Computed values

At the GGA-PBEsol level, CuPt₃Y₂ in R3̄m, #166 shows an E_f of -0.97 eV per atom.
At the GGA-PBEsol level, Cs2NaAlBr5F in I4mm shows a volume of 29.0 Å³/atom.
At the PBEsol+D3(BJ)-ATM+SOC level, rutile SnO2 in P42/mnm (+0.75% biaxial strain in the (100) plane) shows a lowest zone-center optical phonon frequency (negative if imaginary) of 99.71 cm^-1.
At the HISS level, AgLuSSe in R3̄m, #166 (-1.5% biaxial strain in the (11-20) plane) shows a calculated VBM–CBM gap of 2.71 eV.
According to PET-OMAD-S (machine-learned potential), Ag₂S₃SeSiSr in P1, #1 has an E_f of -0.85 eV per atom.
At the GGA-PBEsol level, AsCu₃Se₂Te₂ in C2, #5 shows a volume of 23.3 Å³/atom.
According to HSE, HgZn3Se3Te in Pmm2 (remark: without LO-TO splitting) has a highest-frequency Γ mode without LO–TO splitting of 219 cm^-1.
According to r²SCAN, Na₂O₄SiSr in I4̄2m, #121 has a directionally averaged hole effective mass (harmonic mean) of 3.687 m_0 and a highest zone-center phonon frequency of the computed cell of 867.3 cm^-1.
According to PBEsol+U, GaNbO₄ in I4̄, #82 has a volume of 23.7 Å³/atom. Experiment gives GaNbO4 (C2) a volume of 12.59 Å³/atom (diffraction).
At the MACE-MPA-0 (machine-learned potential) level, BaAl2O4 in C2 shows an E_f of -3.20 eV per atom. As measured, BaAl2O4 (P63) has a formation enthalpy of -2326 kJ/mol, or -3.444 eV/atom.
According to GGA-PBEsol, ZnWN2 in P63/mmc has a lowest zone-center optical phonon frequency (negative if imaginary) of 49.76 cm^-1, a mean clamped-ion dielectric constant of 12.69 and a polarization-averaged long-wavelength refractive index of 3.562.
According to vdW-DF-C09, Al₄CuIr₂ in R3̄m, #166 has a volume of 14.8 Å³/atom.
According to GGA-PBEsol, Ge₄Si₃Ta in Pm, #6 has a lowest zone-center optical phonon frequency (negative if imaginary) of -33.58 cm^-1.
At the SevenNet-0 (machine-learned potential) level, Sc2RuNi in P4/mmm shows a bulk modulus of 122 GPa.
According to DFT-LDA, MoTe₈TiW₂ in P6̄m2, #187 has a density of states N(E) averaged over approximately EF ± 0.4 eV of 0.310 states/eV per atom.
According to HSE, Cd3Zn5O8 in P3m1 (on the lattice of Mg3Zn5O8) has a calculated Eg^dir of 1.084 eV.
According to HSE, C₂HfSi in Pmc2₁, #26 (-2.4% biaxial strain in the (001) plane) has a longest C–X distance (X = first-shell neighbor) of 2.091 angstrom and a strain along the (001) plane normal of 3.208 %.
According to r²SCAN, 2H-Au has an intrinsic resistivity at 300 K of 3.4 uOhm cm. As measured, Au (fcc, Fm-3m) has a resistivity of 2.35 μΩ cm (293 K).
According to r²SCAN, GaIn₃ in Pm3̄m, #221 (on the lattice of In3Sn) (remark: doubtful) has a density of states N(E) averaged over approximately EF ± 0.2 eV of 0.542 states/eV per atom and a ⟨vF⟩ of 10.07 10⁵ m/s.
At the r²SCAN+D3(BJ) level, O₂S in Aea2, #41 shows a lowest zone-center optical phonon frequency (negative if imaginary) of 67.17 cm^-1.
According to HISS, CN₂NbTa₂ in Pm, #6 has a volume of 11.4 Å³/atom.
At the r²SCAN+rVV10 level, AuCrS2 in R-3m (+1% biaxial strain in the (10-10) plane) shows a magnetic moment of 0.00 μ_B/atom.
According to AM05, PPdSr in P6̄m2, #187 has a calculated VBM–CBM gap of 0.00 eV.
According to GGA-PBEsol, BaCuAs in P-6m2 (on the lattice of BaCuP) has a lowest zone-center optical phonon frequency (negative if imaginary) of 109.9 cm^-1.